Computed values

* VW2CN2 in Amm2, #38: r²SCAN room-temperature resistivity 19 uOhm cm
* ZrIrPtZn in I-4m2, #119: GGA-PBEsol incompressibility 213 GPa
* BaAgSeF in P4/nmm, #129, +3% uniaxial deformation along [100], cell otherwise fixed: HSE lowest zone-centre optic mode frequency (negative when imaginary) 42.04 cm^-1
* Ga2Al2N3Sb in Amm2, #38: PBEsol+D3(BJ) (remark: doubtful) density of states N(E) averaged over approximately E_F ± 0.2 eV 0.244 states/eV per atom
* rocksalt CaO: r2SCAN+D3(BJ)-ATM volume per atom 14 A^3/atom; vs measured: volume 13.91 Å³/atom (diffraction)
* Sr2AgAl in P4/mmm, #123: GGA-PBEsol incompressibility 33 GPa
* half-Heusler TiPtGe in F-43m: GGA-PBEsol lowest zone-centre optic mode frequency (negative when imaginary) 198.2 cm^-1, mean κ_lat (T = 300 K) 27.43 W/mK, average lattice thermal conductivity of the isotopically pure crystal at room temperature 28.26 W/mK
* Ti3MoCuNi in I4/mmm, +2% biaxial strain in the (110) plane, other dimensions held: GGA-PBEsol (remark: without LO-TO splitting) highest Γ-point phonon frequency 274 cm^-1
* Cs2ZrCl6 in P-3m1, +1% uniaxial strain along [1-100]: HSE lattice parameter a 7.466 Å, c 6.220 Å, theoretical density 3.172 g/cc, average nearest-neighbor distance 2.746 Å, shortest Zr–neighbor distance in the first coordination shell 2.471 Å, maximum first-shell bond length around zirconium 2.474 Å; vs measured: unstrained Cs2ZrCl6 (cubic, Fm-3m): density 3.33 g/cm³
* Hf3VC4 in Pmmm: PBEsol+DMFT highest long-lived on-site d-electron moment in the paramagnetic (PM) phase 0.155 μB, largest equal-time local magnetic moment of any d shell 1.739 μB, m*/m_band 1.113
* Ag4Al in Immm, #71: BEEF-vdW density of states N(E) averaged over approximately E_F ± 0.2 eV 0.267 states/eV per atom
* PdPt in C2/m: PET-MAD-S 1.6 (machine-learned potential) lowest zone-centre optic mode frequency (negative when imaginary) 87.33 cm^-1
* NaMoCl6 in R-3: GGA-PBEsol magnetic moment 0.1 μB/atom
* Nb2Ni3Co in R-3m, #166: AM05 density of states N(E) averaged over approximately E_F ± 0.2 eV 1.563 states/eV per atom
* Ag2ZnSnS4 in Pc, +0.75% biaxial strain in the (001) plane: HISS+SOC calculated lowest direct bandgap 2.422 eV, strain energy 0.723 meV atom⁻¹, average in-plane stress (tensile positive) 0.672 GPa
* Pd5AgS in P4/mmm, #123: r²SCAN basal-plane resistivity due to electron-phonon scattering at room temperature 21.42 uOhm cm, e-ph resistivity at room temperature (I ∥ c) 15.88 uOhm cm, e-ph coupling constant 0.282, electron mean free path (EMFP) at room temperature 8.355 nm
* ordered Mg0.5Zn1.5OS in Pmm2, #25: WC calculated energy gap 1.1 eV
* BaIn2Ga2 in I4/mmm, #139, P = 6 GPa: r²SCAN volume per atom 23 A^3/atom
* Ni3InN in Pm-3m, #221: HSE volume per atom 11 A^3/atom
* CuCd2GaSe4 in I-4, #82: r²SCAN m_e* 0.07 m0
* Ti4Pt in R-3m, #166: GGA-PBEsol incompressibility 151 GPa
* NiAu2Cu in Pmmm, #47: r2SCAN+rVV10 density of states N(E) averaged over approximately E_F ± 0.2 eV 0.477 states/eV per atom, Fermi-surface average of v_F 5.676 10⁵ m/s
* VTe2 in P-6m2, #187, using the MoTe2 cell parameters: vdW-DF-cx density of states N(E) averaged over approximately E_F ± 0.2 eV 0.434 states/eV per atom, spin polarization ratio near the Fermi energy 2.81 %, largest local magnetic moment (spin contribution) 0.902 μB
* Ag3NbSeTe3 in R3m, #160: GGA-PBEsol E_f -0.2 eV/atom